Simulation summary

We ran r2SCAN+U on double perovskite strontium copper tellurate (remark: without scattering by spins) and found that its lattice thermal conductivity along the a axis at 300 K from the Boltzmann transport equation with r2SCAN+U is 3.07 W/(m K), its b-axis κL at 300 K from the phonon BTE with r2SCAN+U is 3.07 W/(m K), its phonon thermal conductivity in the c direction at 300 K from the BTE with r2SCAN+U force constants is 2.41 W/(m K), its lattice thermal conductivity along the most conductive direction at 300 K (BTE, r2SCAN+U) is 3.07 W/(m K) and its average lattice thermal conductivity of the isotopically pure crystal at 300 K (BTE, r2SCAN+U) is 2.86 W/(m K). We ran DFT-r2SCAN on kagome Fe3Sn2 (space group R-3m) and found that its ΔEf is 0.1 eV atom⁻¹. When MnPd4Au3 (space group I4/mmm) is calculated with DFT-r2SCAN, the average interband ε2 from 800 to 2500 nm is 34.2, the average 700–1350 nm optical absorption per particle volume for a small spherical nanoparticle in water is 5.1 μm² per μm³ and the average 400–700 nm optical absorption per particle volume for a small spherical nanoparticle in water is 16.9 μm² per μm³. We ran Boltzmann equation in the hybrid HSE06, with Sr's mass set to 40.1 on α-SrSiO3 (space group C2/c) (temperature: 300, mass of: Sr, mass: 40.1) and found that its average κL at 300 K (HSE06 BTE, one element's mass modified) is 2.81 W/(m K), its largest principal value of the HSE06 BTE lattice thermal conductivity tensor at 300 K after mass substitution on one element is 3.42 W/(m K), its lattice thermal conductivity along the least conductive direction at 300 K (BTE, HSE06, atomic mass of one element changed) is 2.49 W/(m K), its κph along the most conductive direction divided by κph along the least conductive at 300 K (Peierls–Boltzmann equation, HSE06, one element's mass artificially changed) is 1.37, its average isotopically pure lattice thermal conductivity at 300 K (BTE, HSE06, atomic mass of one element changed) is 2.82 W/(m K) and its HSE06-BTE average phonon linewidth normalized by frequency at 300 K with mass substitution on one element is 2.78 %. When monoclinic PuNbO4 (space group C2/c, no. 15) is calculated with DFT-HSE06, the theoretical smallest direct band-gap energy Eg,dir is 2.67 eV. We ran r2SCAN+D4 on CuAlGeS4 (space group I-4) and found that its mass density is 3.50 g/cm3 and its E_hull (compound itself excluded from the hull) is -3 meV atom⁻¹. When CuAlGeS4 (tetragonal) is measured, the density is 3.4 g/cm³ (calculated from lattice parameters, X-ray). When a (041) slab of orthorhombic SrZnBi2 (space group Cmcm, no. 63) is calculated with r2SCAN+rVV10, the work function φ is 4.0 eV. We ran DFT-r2SCAN on cubic Y3GaN (space group Pm-3m, no. 221) and found that its volume is 21 Å3/atom. We ran r2SCAN+U on tetragonal Na2CoV2O7 (space group P-421m, no. 113) and found that its mass density is 3.06 g/cm3 and its E_hull (compound itself excluded from the hull) is 12 meV atom⁻¹. We ran DFT-r2SCAN on Pt3Te2 (space group R32) and found that its average interband ε2 from 800 to 2500 nm is 33.2, its average 700–1350 nm optical absorption per particle volume for a small spherical nanoparticle in water is 4.7 μm² per μm³ and its average 400–700 nm optical absorption per particle volume for a small spherical nanoparticle in water is 18.2 μm² per μm³. When monoclinic barium hexaselenohypodiphosphate (Ba2P2Se6) (space group P21/c, no. 14) is calculated with r2SCAN+rVV10, the volume is 29 Å3/atom. As measured, it has a volume of 28.68 Å³/atom (diffraction). We ran DFT-HSE06 on tetragonal KInTe2 (space group I4/mcm, no. 140) and found that its ΔEf is -0.8 eV atom⁻¹. We ran DFT-r2SCAN on Nb8Fe (space group I4/mmm) and found that its incompressibility is 168 GPa. When chalcopyrite zinc tin phosphide is calculated with r2SCAN+rVV10, the net magnetic moment μ is 0.0 μ_B/atom. We ran r2SCAN+rVV10 on a (100) slab of orthorhombic GaSbTe (space group Pnma, no. 62) and found that its specific surface energy is 0.5 J/m2. We ran isotropic Eliashberg theory in r2SCAN on NbVB4 (space group P6/mmm) and found that its Tc (iso. Eliashberg, r2SCAN) is 2.7 K. We ran DFT-r2SCAN on Mg3Rh4B2 (space group Cmmm) and found that its volume is 13 Å3/atom. We ran r2SCAN+rVV10 on AgCu2SbS4 (space group I-4) and found that its ΔEf is -0.2 eV atom⁻¹. We ran the Boltzmann equation for a metal (on r2SCAN's electron-phonon coupling, with PBEsol's spin-orbit correction) on LiMgPtSn (space group F-43m) and found that its electron MFP at 300 K (r²SCAN, incl. SOC correction if any) is 13.3 nm, its resistivity due to phonon scattering at 300 K, calculated with the r2SCAN functional and any correction for spin-orbit interaction is 10.01 μΩ-cm, its line resistivity at 8 nm linewidth and 300 K (square cross-section, r2SCAN with any spin-orbit coupling correction) is 23.6 μΩ-cm, its Drude transport lifetime τtr at T = 300 K is 12.4 fs, its r2SCAN electrical resistivity anisotropy ratio (max/min, including any SOC correction) is 1.00 and its phonon-limited resistivity at 300 K along the most conductive direction (r2SCAN, with any spin-orbit correction) is 10.01 μΩ-cm. When 1T-MoS2 (space group P-3m1) is calculated with DFT-r2SCAN, the average interband ε2 from 800 to 2500 nm is 26.2, the average 700–1350 nm optical absorption per particle volume for a small spherical nanoparticle in water is 6.6 μm² per μm³ and the average 400–700 nm optical absorption per particle volume for a small spherical nanoparticle in water is 18.3 μm² per μm³. When tetragonal Ho4Mn3RuSi4 (space group P-4m2, no. 115) is calculated with DFT-r2SCAN, the ratio of the two largest principal plasma energies (smaller/larger) is 1, the planar-surface αs is 50 %, the light transmittance τv of a layer of thickness 200 nm under daylight illumination is 0.00 %, the −ε1/ε2 at 555 nm is 0.00, the reflectivity at 555 nm is 47 % and the variation of reflectance R with polarisation at 555 nm is 5 points. We ran r2SCAN+U on cubic zirconium vanadate (space group Pa-3, no. 205) and found that its ΔEf is -2.8 eV atom⁻¹. When stannite copper zinc germanium sulfide (space group I-42m, no. 121) is calculated with Boltzmann equation in the hybrid HSE06, the HSE06 BTE fraction of phonon thermal conductivity arising from intermode tunneling at 300 K is 2.01 %, the max-to-min anisotropy ratio of the phonon thermal conductivity at 300 K from HSE06 BTE calculations is 1.13, the κL along the lowest-κ direction at 300 K (HSE06, BTE) is 7.38 W/(m K), the HSE06-BTE average phonon linewidth normalized by frequency at 300 K is 2.94 % and the average lattice thermal conductivity at 300 K (HSE06) is 8 W/(m K). We ran DFT-HSE06 on rhombohedral GaCrO3 (space group R-3, no. 148) and found that its theoretical smallest direct band-gap energy Eg,dir is 5.12 eV. When monoclinic RuAsP (space group P2/m, no. 10) is calculated with r2SCAN+rVV10, the mass density is 7.34 g/cm3, the E_hull (compound itself excluded from the hull) is 40 meV atom⁻¹ and the crystal binding energy relative to isolated atoms is 4.98 eV atom⁻¹. In the lab, RuAsP (loellingite, Pnnm) shows a density of 7.41 g/cm³ (298 K). We ran r2SCANh on B-phase vanadium dioxide and found that its theoretical energy gap is 0.4 eV. Measurements on it find a band gap of 0.6 eV (give or take 0.1, in a phase that strain holds, at an unstated temperature, by infrared spectroscopy and ellipsometry, on a twinned crystal). When orthorhombic SrSCl (space group Cmce, no. 64) (wavelength: 160, thickness: 2000, diameter: 50, bias: 3, gap: HSE06, bands: semilocal) is calculated with HSE06, with r2SCAN's spin-orbit correction, the theoretical photodiode band gap is 3.02 eV. When a (110) slab of cubic Ir6Al2B (space group Fm-3m, no. 225) is calculated with DFT-r2SCAN, the work function φ is 4.9 eV. We ran a calculation of effective masses (r2SCAN on HSE06's structure, without spin-orbit coupling) on orthorhombic ZrNbO4F (space group P2221, no. 17) and found that its splitting between the spin-up and spin-down conduction band minima is 0.00 eV, its vertical energy gap from the conduction band edge to the next band up is 0.14 eV, its minimum energy spacing between the highest and second-highest valence bands near the band edge is 0.00 eV, its smallest principal effective mass of holes is 1.37 m₀, its hole effective mass in the heaviest direction is 7.31 m₀ and its absolute VBM offset between spin channels is 0.00 eV. We ran DFT-r2SCAN on orthorhombic ZrNb3 (space group Immm, no. 71) and found that its incompressibility is 144 GPa. When orthorhombic ZrGe7O16 (space group Immm, no. 71) is calculated with DFT-HSE06, the ΔEf is -1.9 eV atom⁻¹. When NbPt5 (space group Cmmm) is calculated with anisotropic Eliashberg theory in r2SCAN, the anisotropic Eliashberg Tc (r2SCAN) is 0.0 K.